DFT results

formula & symmetry & case & theory & volume [Å3/atom] & lab value \\
\hline
Na7Sr8Mn8PdH48 & P1, #1 & - & hybrid DFT (HSE06) & 11 & - \\
beta-gallium(III) selenide & - & - & r²SCAN+rVV10 & 25 & volume = 24.56 Å³/atom (diffraction) \\
Sc9Al3O2 & P-3m1 & - & r²SCAN+rVV10 & 18 & - \\
Sr2Mg2Ga15 & R-3m, #166 & - & DFT (r2SCAN) & 20 & - \\
MgPt2Si & Cmcm, #63 & - & DFT (r2SCAN) & 15 & - \\
YAgW2O8 & C2/m, #12 & - & r²SCAN+rVV10 & 13 & - \\
YGa2 & P6/mmm, #191 & - & DFT (PBEsol) & 20 & volume = 21.05 Å³/atom (diffraction) \\
Ag4SnSe5 & P1, #1 & - & r²SCANh & 27 & - \\
NpPu6O12 & R-3, #148 & - & DFT (r2SCAN) & 15 & - \\
Pd5Au7 & C2/m, #12 & - & r²SCAN+rVV10 & 16 & - \\
Y7IrV8O32 & I-4, #82 & - & r²SCANh & 12 & - \\
ordered Ga0.25Al0.75N & Pm, #6 & - & r²SCANh & 11 & - \\
Sr2MnAs2 & Ibam, #72 & - & r²SCAN+rVV10 & 27 & - \\
TaPdPt2 & Pmmn, #59 & - & r²SCAN+rVV10 & 15 & - \\
TbMn2Si2 & I4/mmm, #139 & - & DFT (r2SCAN) & 17 & - \\
olivine MnFeSiO4 & - & - & r²SCAN+U & 11 & - \\
Zn2AlO2N & Cmc21 & - & DFT (r2SCAN) & 11 & - \\
Zr5CuIn3 & P-62m, #189 & NSP calculation & DFT (r2SCAN) & 21 & - \\
Sc5Ga3 & P63/mcm, #193 & - & DFT (r2SCAN) & 21 & - \\
Sr7Mg16CdO24 & Fmm2, #42 & - & DFT (r2SCAN) & 12 & - \\
Pd8Ge2Sb & C2/m, #12 & - & DFT (r2SCAN) & 16 & - \\
Cu3Ag & P4/nmm & - & DFT (r2SCAN) & 13 & - \\
Cu16Zn8Sn7MoS32 & Cm, #8 & - & r²SCANh & 20 & - \\
CaAl2As2 & R-3m, #166 & - & r²SCANh & 23 & - \\